First-principles data

Compound & Symmetry & System & Method & Remark & Result & experiment \\
\hline
KSr$_{2}$YPtZn$_{3}$ & P-3m1 & - & r2SCAN+rVV10 & - & net magnetic moment μ 0.00 μB/atom & - \\
α-PbO2-type SnO$_{2}$ & - & - & HSE06 hybrid DFT & - & cell volume per atom 11.8 A^3/atom & SnO2 (P42/mnm): volume = 11.91 Å³/atom (diffraction) \\
Rb$_{2}$CuMgAlTe$_{4}$ & C222 & - & r2SCAN+rVV10 & - & K$_{0}$ 26 GPa & - \\
NaCl-type BaPo & - & - & HSE06 hybrid DFT & - & computed bandgap energy 2.06 eV & - \\
GeTe$_{3}$(110) surface & Pmm2 & - & r2SCAN+rVV10 & - & surface energy γ 0.33 J/m² & - \\
LaCu2AlSe4 & P3121 & - & r2SCAN meta-GGA & - & E$_{f}$ -1.10 eV/atom & - \\
Mo$_{4}$Co$_{3}$ & P6/mmm & - & r2SCAN meta-GGA & - & largest atomic magnetic moment 1.67 μ_B; magnetic polarization J 0.60 T; magnitude of the spin polarisation P at the Fermi energy 2 %; lowest energy among non-FM spin configurations, referenced to FM 7 meV per magnetic atom & - \\
LaZr2CN2 & P-3m1 & (01-13) surface & r2SCAN meta-GGA & - & WF 2.10 eV & - \\
TiPt$_{5}$Si & P4/mmm & - & DFT-LDA & - & net magnetic moment μ 0.00 μB/atom & - \\
TiSn$_{6}$O$_{8}$ & I-4 & - & r2SCAN+rVV10 & - & net magnetic moment μ 0.00 μB/atom & - \\
Tl$_{2}$HgSiS$_{4}$ & I-42m & - & r2SCAN meta-GGA & - & density 6.36 g/cm³; decomposition energy ΔE$_{d}$ (compound minus competing phases) 34 meV atom⁻¹; cohesive energy of the solid 3.18 eV/atom & - \\
Cs$_{2}$TiW$_{2}$TeO$_{12}$(12-1) surface & C2/m & - & r2SCAN meta-GGA & - & surface energy γ 0.77 J/m² & - \\
InMoO$_{4}$ & Cmmm & - & r2SCAN+U & - & density 6.31 g/cm³; decomposition energy ΔE$_{d}$ (compound minus competing phases) 8 meV atom⁻¹ & - \\
Nb2Mo2MnBeAlSi & Fmmm & ion: Mn, by: vacancy, directions: 1 & r2SCAN (on a learned potential's structures, which DFT didn't relax again where its forces were small, with any size correction from that potential's own relaxations) & here with no correction for the supercell's size & V_Mn hopping barrier E$_{mig}$ for the easiest percolating pathway 0.79 eV & - \\
V$_{3}$Re$_{3}$OsGe(32-51) surface & R-3m & - & r2SCAN meta-GGA & - & surface energy γ 3.11 J/m² & - \\
Al3SbP2 & P-421m & (001) surface, another cut & r2SCAN+rVV10 & may be polar & surface energy γ 1.67 J/m² & - \\
Ba$_{2}$Sr$_{2}$SiTe$_{2}$ & I2$_{1}$2$_{1}$2$_{1}$ & - & r2SCAN+rVV10 & - & E$_{f}$ -1.35 eV/atom & - \\
Cd$_{4}$(BH$_{4}$)I$_{7}$ & P3m1 & - & r2SCAN+rVV10 & - & E$_{f}$ -0.46 eV/atom & - \\
Ti$_{3}$Re$_{23}$Si$_{3}$ & R3m & - & r2SCAN meta-GGA & - & cell volume per atom 14.9 A^3/atom & - \\
PbPt$_{35}$S$_{36}$ & Pmm2 & - & r2SCANh & - & net magnetic moment μ 0.00 μB/atom & - \\
Li$_{2}$TiN$_{2}$ & P4$_{2}$/nmc & - & r2SCAN meta-GGA & - & net magnetic moment μ 0.00 μB/atom & - \\
Ta$_{4}$V$_{2}$Re$_{4}$O$_{29}$(001) surface & C2 & - & band alignment in G0W0 (on r2SCAN's bands) & - & ionization energy (G0W0) 10.11 eV; G0W0 electron affinity of the most stable surface 7.06 eV & - \\
Ba$_{4}$La$_{2}$Ti$_{3}$Nb$_{2}$O$_{18}$ & R-3m & - & HSE06 hybrid DFT & - & computed bandgap energy 3.88 eV & - \\
YCu$_{2}$Al$_{3}$(11-21) surface & P6/mmm & - & r2SCAN meta-GGA & - & surface energy γ 1.44 J/m² & - \\
Ta3Re4Al & I4/mmm & (105) surface & r2SCAN meta-GGA & - & WF 4.01 eV & - \\
DySF & P4/nmm & - & r2SCAN meta-GGA & 4f moments left out & net magnetic moment μ 0.00 μB/atom & - \\
MgB$_{2}$O$_{4}$ & R-3 & - & r2SCAN meta-GGA & - & net magnetic moment μ 0.00 μB/atom & - \\
AgIr(SO$_{4}$)$_{2}$ & C2/m & - & r2SCAN meta-GGA & - & E$_{f}$ -1.08 eV/atom & - \\
Pr$_{3}$IrTe$_{4}$(100) surface & Cc & - & r2SCAN+rVV10 & - & surface energy γ 0.82 J/m² & - \\
Rb2GdThO3N & Pm & - & r2SCAN+rVV10 & - & shear modulus 45 GPa; Young's modulus E 114 GPa & - \\
GaTiAsO$_{6}$ & P321 & - & HSE06 hybrid DFT & - & cell volume per atom 9.7 A^3/atom & - \\
NbGaGe & Cmcm & - & r2SCAN meta-GGA & - & density 8.00 g/cm³; decomposition energy ΔE$_{d}$ (compound minus competing phases) 13 meV atom⁻¹; cohesive energy of the solid 4.74 eV/atom; DOS at the Fermi level 0.24 per eV per atom & - \\